Simulation summary

DFT-r2SCAN run on Mg3BiN in P63/mmc, no. 194 finished: heat of formation = -0.62 eV atom⁻¹
DFT-r2SCAN run on Pt2Cu5Be5 in P4/nmm, no. 129 finished: heat of formation = -0.33 eV atom⁻¹
DFT-r2SCAN run on Li4Al2Ti5Nb4O25 in Cmc21, no. 36 finished: heat of formation = -3.03 eV atom⁻¹
r²SCAN+U run on MnF2 (manganese difluoride) in Pnma, no. 62 finished: heat of formation = -2.94 eV atom⁻¹ [measured: MnF2 (P42/mnm): formation enthalpy = -855.1 kJ/mol (powder, 298.15 K, solid-state emf)]
DFT-r2SCAN run on Sc2PS in P4/mmm, no. 123 finished: heat of formation = -1.97 eV atom⁻¹
r²SCAN+rVV10 run on AlSi2P in R3m, no. 160 finished: heat of formation = -0.28 eV atom⁻¹
DFT-r2SCAN run on Ba2YNbO6 in Fm-3m finished: heat of formation = -3.40 eV atom⁻¹
r²SCAN+rVV10 run on NaAsSeS in Pm finished: heat of formation = -0.69 eV atom⁻¹
r²SCAN+D4 run on 2H-tantalum ditelluride finished: heat of formation = -0.41 eV atom⁻¹
DFT-r2SCAN run on Ti2WSi6 in C222, no. 21 finished: heat of formation = -0.47 eV atom⁻¹
vdW-DF3-opt2 run on LuS2 in Pnma finished: heat of formation = -1.75 eV atom⁻¹
DFT-r2SCAN run on NaZn2ScO4 in R-3m finished: heat of formation = -2.36 eV atom⁻¹